- Au2BiSn (space group P-6m2, No. 187): DFT (PBE) (remark: doubtful) mean Fermi speed 7.643 10⁵ m/s
- LaLiSi3 (space group I4mm, No. 107), on the lattice of LaRhSi3: DFT (PBEsol) density of states within about 0.2 eV of the Fermi energy 0.399 states/eV per atom, Drude plasma energy ħω_p averaged over directions 5.479 eV, unscreened plasma energy in the basal plane 6.461 eV, unscreened plasma frequency along c 2.561 eV, direction-averaged resistivity scaling figure of merit (ρ_0λ) 12.47 10⁻¹⁶ Ω m², bulk resistivity × MFP, basal plane 9.168 10⁻¹⁶ Ω m²
- Ag2Ga3 (space group P-3m1): PET-OMat-S (machine-learned potential) average volume per atom 19.4 Å3/atom
- L12 TiPd3: LDA+SOC average volume per atom 14.1 Å3/atom; vs expt.: volume 13.94 Å³/atom (diffraction)
- delafossite CuAlO2 (space group R-3m, No. 166): DFT (PBEsol) second-order elastic constant C44 38.44 GPa, highest zone-center phonon frequency of the computed cell 753.6 cm⁻¹, Hill-averaged Poisson ratio 0.303, longitudinal sound velocity v_l (polycrystalline) 7.554 km/s, transverse acoustic velocity v_T in polycrystalline form 4.015 km/s, Debye temperature derived from elastic moduli 621.5 K
- AlB2N2P (space group I-4m2, No. 119), +1.2% biaxial strain in the (001) plane: DFT (PBEsol) longitudinal sound velocity v_l (polycrystalline) 11.54 km/s, transverse acoustic velocity v_T in polycrystalline form 7.157 km/s, Debye temperature derived from elastic moduli 1111 K
- YGaN2 (space group I-42d, No. 122): DFT (PBEsol) static dielectric constant 20.7
- zinc-blende SiC, +2% biaxial strain in the (110) plane: DFT (PBEsol) calculated VBM–CBM gap 1.08 eV; vs expt.: unstrained SiC (cubic 3C zincblende, F-43m): band gap 2.4 eV
- TaGa3 (space group I4/mmm, No. 139), on the lattice of TaAl3: DFT (r2SCAN) density of states within about 0.2 eV of the Fermi energy 0.166 states/eV per atom, arithmetic mean of the Voigt and Reuss shear moduli 89.06 GPa, Hill-averaged Young's modulus 220.0 GPa, second-order elastic constant C11 240.8 GPa, second-order elastic constant C12 91.45 GPa, second-order elastic constant C13 74.64 GPa
- ZrPtSi (space group F-43m): DFT-LDA average volume per atom 18.4 Å3/atom; vs expt.: ZrPtSi (Pnma): volume 16.17 Å³/atom (295 K, diffraction)
- AlSb (space group F-43m), +1.5% biaxial strain in the (001) plane: PBE0 calculated VBM–CBM gap 2.21 eV; vs expt.: unstrained AlSb (zincblende, F-43m): band gap 1.63 eV
- B1 CaSe, at 2 GPa: DFT (PBE) average volume per atom 25.5 Å3/atom
- face-centered cubic Al, -1% biaxial strain in the (110) plane: DFT (PBEsol) (remark: doubtful: the k-mesh, or the interpolation on it, may be too coarse) total energy per atom referenced to zero strain 0.582 meV/atom, average in-plane stress (tensile positive) -0.960 GPa
- ordered Ta0.5Nb0.5W (space group P4/mmm, No. 123): DFT (PBEsol) heat of formation -0.07 eV per atom
- AlB2-type ZrB2 (space group P6/mmm, No. 191): PW91 density of states within about 0.4 eV of the Fermi energy 0.094 states/eV per atom
- HgZn2Se2Te (space group P3m1, No. 156): DFT (PBEsol) heat of formation -0.41 eV per atom
- layered alpha-LiAlO2, -0.8% biaxial strain in the (11-20) plane: DFT (PBE) conduction-band effective mass 0.53 m₀
- AgCuAl2 (space group Pmm2, No. 25): DFT (PBEsol) average volume per atom 14.7 Å3/atom
- ordered Sc0.5In0.5N (space group P3m1, No. 156), -2% biaxial strain in the (0001) plane: PBEsol on HSE06 bands+SOC isotropic average of the electron mobility at T = 300 K 665.1 cm² V⁻¹ s⁻¹, electron mobility μ_n (avg. in strained plane, T = 300 K) 785.8 cm² V⁻¹ s⁻¹, 300 K electron mobility, perpendicular to the plane of strain 423.8 cm² V⁻¹ s⁻¹, directionally averaged hole mobility at 300 K 22.49 cm² V⁻¹ s⁻¹, hole mobility at 300 K averaged over directions in the strained plane 33.46 cm² V⁻¹ s⁻¹
- zinc-blende GaP (space group F-43m, No. 216), +1% biaxial strain in the (001) plane, other dimensions held: HSE06@PBE calculated VBM–CBM gap 2.18 eV; vs expt.: unstrained GaP (cubic, F-43m): band gap 2.26 eV (300 K)
- 2H-CuInO2 (space group P63/mmc): PBE0 calculated VBM–CBM gap 2.39 eV
- Mg3LuSc2 (space group P-3m1, No. 164): PET-OMAD-S (machine-learned potential) arithmetic mean of the Voigt and Reuss shear moduli 22.68 GPa, Hill-averaged Young's modulus 58.54 GPa, highest zone-center phonon frequency of the computed cell 243.1 cm⁻¹, excess enthalpy over a mechanical mixture of Pm-3m MgLu and Pm-3m MgSc 22.95 meV/atom, Hill-averaged Poisson ratio 0.290, longitudinal sound velocity v_l (polycrystalline) 4.380 km/s
- zinc-blende AlP, -1% uniaxial strain along [111]: RPBE average volume per atom 20.9 Å3/atom
- rock-salt SrTe (space group Fm-3m, No. 225), -1% uniaxial strain along [001]: DFT (PBEsol) calculated lowest direct band-gap energy E_dir 2.286 eV; vs expt.: unstrained SrTe (Fm-3m): smallest direct gap 3.6 eV (optical spectroscopy)